Computed values

When AgPt3O (P4/nmm) is calculated with r2SCAN meta-GGA, the average volume per atom is 14.9 Å³/atom.
We ran r2SCAN+U+rVV10 on AlSnNbO6 (P321) (no spin) and found that its average volume per atom is 10.6 Å³/atom.
We ran GGA-PBEsol on GaMn3Ti3Si2 (P-62m) and found that its average volume per atom is 13.0 Å³/atom.
We ran r2SCAN meta-GGA on GaLaCa3Sb4 (Cmcm) and found that its average volume per atom is 31.2 Å³/atom.
In the lab, CuI (F-43m) shows a volume of 27.74 Å³/atom (diffraction). We ran r2SCAN+rVV10 on CuI (copper monoiodide) (P21/m) and found that its average volume per atom is 26.3 Å³/atom.
When AlLaSiS5 (P21/c) is calculated with r2SCAN+rVV10, the average volume per atom is 21.2 Å³/atom.
When Co3B2 (Cmmm) is calculated with r2SCAN meta-GGA, the average volume per atom is 8.5 Å³/atom.
When ZrCuSbO5 (Cc) is calculated with r2SCAN+rVV10, the average volume per atom is 11.5 Å³/atom.